Al7Co2Nb2Ta [Cm] by r2SCAN -> volume 14.8 Å^3/atom
MoNi3 [Pmmn] by WC -> DOS near EF (about ±0.2 eV) 0.785 states/eV per atom
C15 NbCo2 [Fd-3m], -3% uniaxial strain along [001] by PET-OMat-S (machine-learned potential) -> volume 12.5 Å^3/atom; vs observed: unstrained NbCo2 (Fd-3m): volume = 12.95 Å³/atom (diffraction)
InPd2Sr [Pmma] by r2SCAN -> volume 22.8 Å^3/atom
GaIn3P2As2 [C2] by PBEsol -> volume 25.4 Å^3/atom
C4H4O2 [P21] by HSE06+D3 (remark: doubtful: two programs disagree under rVV10) -> lattice parameter a 3.855 Å; vs observed: a = 3.942, b = 7.11, c = 7.878 Å (single crystal, 298 K, single-crystal X-ray diffraction, on the paper's own axes)
Zn3Hg2S4Te [R3m] by TASK -> 589 nm reflectivity 22.43 %, real refractive index (589 nm) 2.754, optical extinction coefficient at a wavelength of 589 nm 0.329, real refractive index (193 nm) 2.402, optical extinction coefficient at a wavelength of 193 nm 1.190
Mg5Zr4 [I4/mmm] by HSE06 -> lowest ω_opt(Γ) (< 0 if imaginary) 121.9 cm^-1
UPTe [I4/mmm] by MVS -> DOS near EF (about ±0.2 eV) 0.523 states/eV per atom, spin polarization P close to the Fermi level 55.70 %, maximum local spin moment 1.974 μB; vs observed: ordered moment = 1.4 μB (UGeTe type, for U)
Sb5Se4 [I4/m] by r2SCAN+D3(BJ) -> DOS near EF (about ±0.2 eV) 0.322 states/eV per atom
BiSb3S2Se2Te2 [Pm], -1.2% uniaxial strain along [100] by r2SCAN+D3(BJ) -> volume 28.9 Å^3/atom
SnCu3In2Sb3 [Cm] by r2SCAN -> largest Cu–ligand distance in the first coordination shell 3.002 Å
wurtzite InN [P63mc], +1.12% shear strain between [1-100] and [11-20] by B3LYP -> calculated smallest direct gap 0.928 eV, strain energy 0.464 meV atom⁻¹, τ_shear 0.782 GPa; vs observed: unstrained InN (wurtzite, P63mc): band gap = 0.69 eV (298 K)
Ga4Al4TeSe7 [P3m1], +1.5% biaxial strain in the (0001) plane by r2SCAN+D3(BJ) -> ε⊥ (normal to the (0001) plane) -0.858 %
CoPt2W [Cmcm], at 2 GPa by LDA -> volume 13.5 Å^3/atom
AlTa2Zr3C2 [P3m1] by PET-OMat-S (machine-learned potential) -> volume 16.7 Å^3/atom